DFT results

Hf₁₈Sn₅SbO₄₈ (space group P2) | DFT (r2SCAN) | density: 8.87 g/cm³ | energy relative to competing phases: 43 meV/atom | cohesive energy (E_coh): 7.01 eV per atom
Y₄GaTe₃ (space group P2/c) | DFT-PBEsol | density: 6.09 g/cm³ | energy relative to competing phases: 10 meV/atom | N(EF): 0.32 per eV per atom
Li₂Al₂W₃TeO₁₆ (space group P1) | DFT (r2SCAN) | ΔHf: -2.3 eV per atom
NiRhAl₂ (space group Fm3̄m) | r2SCAN+rVV10 | total magnetic moment per atom: 0.0 μB/atom
Ti₃Al₇(100) surface (space group C2/m) | DFT (r2SCAN) | surface energy: 1.5 J m⁻²
sodium zirconate (space group C2/m) | DFT (r2SCAN) | shear modulus of elasticity: 59 GPa | Young's modulus of elasticity: 146 GPa
SrYSc₄Ga₂Si₂S₂ (space group Cmcm) | DFT (r2SCAN) (remark: the magnetic order is undecided) | total magnetic moment per atom: 0.0 μB/atom
Mg8Rh3IrCu12 (space group R-3m) | DFT (r2SCAN) | ΔHf: -0.2 eV per atom
Ti₂Cd₂N (space group P3̄m1) | DFT (r2SCAN) | ⟨γ⟩_Wulff: 1.20 J m⁻² | fraction of the Wulff shape covered by the predominant {hkl} family: 41 % | flatness of the equilibrium crystal habit: 1.46 | elongation ratio of the Wulff shape: 1 | formation energy of a 5 nm nanoparticle: -0.747 eV per atom
NbPd₂ (space group I4/mmm) | DFT (r2SCAN) | total magnetic moment per atom: 0.0 μB/atom
double perovskite Ba2MgWO6 (space group Fm-3m) | a hybrid's calculation of manganese's light (HSE06 ΔSCF on r2SCAN+U's structure, scaled to measurement) | emission energy Eem of Mn²⁺: 1.71 eV
ordered Ta₀.₅Nb₀.₅O₂F (space group Pnma) | r2SCAN+rVV10 | density: 5.28 g/cm³ | energy relative to competing phases: 12 meV/atom | cohesive energy (E_coh): 6.71 eV per atom
LiCu₂Al (space group Fm3̄m) | DFT (r2SCAN) | mean atomic volume: 12 A^3/atom
CoPd₄Pt₂Cu (space group P4/mmm), point defect Hᵢ | DFT (r2SCAN) | H binding energy (one added atom): 0.08 eV | volume change on inserting one H atom: 2.3 Å3 | Δμ_tot of the cell upon incorporation of a single H atom: -0.62 μB | decrease in total magnetic moment on adding one H atom: 0.62 μB
BaPb₂Hf₂S₇ (space group Cmc2₁) | DFT (r2SCAN) | shear modulus of elasticity: 21 GPa | Young's modulus of elasticity: 57 GPa
Na2Li3Fe5O10 (space group Pmmn), (100) surface | r2SCAN+U+rVV10 | ionisation energy: 4.1 eV